Computed values

Formula & Symmetry & lab value & Method & Elastic shear modulus [GPa] & Elastic modulus (E) [GPa] \\
\hline
tetragonal Cs$_{2}$K$_{2}$PdPtC$_{4}$ & P4$_{1}$2$_{1}$2 & - & r2SCAN & 14 & 38 \\
tetragonal lithium calcium oxide LiCaO & P4$_{2}$/mmc & - & r2SCAN & 34 & 85 \\
Nb5ReNi2B6 & Amm2 & - & r2SCAN & 198 & 482 \\
PbPtO3 & R-3 & - & r2SCAN+rVV10 & 26.8 & 67.6 \\
Be2SiO4 & Pnma & Be2SiO4 (R-3): shear modulus = 98.9 GPa (isotropic average of measured elastic constants) & r2SCAN & 100 & 241 \\
ZnNb4Se8 & F-43m & - & r2SCAN+rVV10 & 40 & 103 \\
cubic potassium calcium niobium oxide KCa$_{3}$Nb$_{4}$O$_{12}$ & Im-3 & - & r2SCAN & 93 & 239 \\
monoclinic CsCuPSe$_{3}$ & P2$_{1}$/c & - & r2SCAN & 7 & 19 \\
triclinic K$_{4}$NaCaNi$_{6}$O$_{12}$ & P1 & - & r2SCAN+U & 27 & 70 \\
tetragonal mercury beryllium selenide HgBeSe$_{2}$ & I-42d & - & r2SCAN & 29 & 76 \\
ZnSi6P2 & I41/amd & - & r2SCAN & 63 & 155 \\
SrGeO3 & Pm-3m & - & r2SCAN & 136 & 331 \\
monoclinic Mg$_{6}$SeS$_{5}$ & C2/m & - & r2SCAN & 55 & 134 \\
rhombohedral SnGeSe$_{2}$ & R3m & - & r2SCAN+rVV10 & 19 & 47 \\
trigonal sodium thulium fluoride NaTmF$_{4}$ & P3 & - & r2SCAN & 50 & 127 \\
tetragonal Mn-Ni-Al compound MnNiAl$_{4}$ & I4$_{1}$/amd & - & r2SCAN & 74 & 185 \\